Simulation summary

Calculations on monoclinic PdCo2Sn4 (space group #12) (+0.8% biaxial strain in the (100) plane) with r2SCAN yield a lattice constant a of 12.49 Å, a lattice constant b of 4.147 Å, a lattice constant c of 5.203 Å, a density of 8.875 g/cm³, a mean distance to the nearest neighbour of 2.634 Å and a shortest distance from Sn to its first shell of neighbours of 2.618 Å.
Experiment gives C14H16Cl2N2O6 (P-1) a = 4.966, b = 7.477, c = 11.845 Å (single crystal, 180 K, single-crystal X-ray diffraction, on the paper's own axes). With r2SCAN+D3(BJ), we obtain for triclinic C14H16Cl2N2O6 (space group #2) (+2.4% biaxial strain in the (100) plane) a lattice constant a of 4.844 Å, a lattice constant b of 7.345 Å, a lattice constant c of 12.07 Å, a density of 1.624 g/cm³, a mean distance to the nearest neighbour of 1.161 Å and a shortest distance from C to its first shell of neighbours of 1.086 Å.